formula & space group & experiment & theory & computed band gap E$_{g}$ [eV] \\
\hline
MgBe4CdAs4 & R3m & - & HSE06 & 0.6 \\
Lu$_{2}$BeZrO$_{6}$ & Cmc2$_{1}$ & - & HSE06 & 5.8 \\
Cs2CdIBr3 & I4mm & - & HSE06 & 3.3 \\
VMoN$_{2}$ & P6$_{3}$/mmc & - & PBE & 0.0 \\
CaZn2P2 & P-3m1 & - & r2SCAN & 1.1 \\
KNiRhF$_{6}$ & F$\bar{4}$3m & - & r²SCAN+U & 1.9 \\
silver tetrathiophosphate & Pmn2$_{1}$ & band gap 2.43 eV (powder, diffuse reflectance) & r²SCAN+rVV10 & 1.6 \\
Mn$_{3}$Fe$_{2}$Se$_{6}$ & P$\bar{3}$m1 & - & r2SCAN & 0.0 \\
CeMgF$_{6}$ & Fm$\bar{3}$m & - & PBEsol & 3.0 \\
NaAgSnSe$_{2}$ & P2$_{1}$/m & - & HSEsol & 0.9 \\
tetragonal silver(I) iodide & - & AgI (cubic): band gap 2.8 eV & HSE06 & 2.4 \\
lithium metaantimonate & R3c & - & r2SCAN & 2.8 \\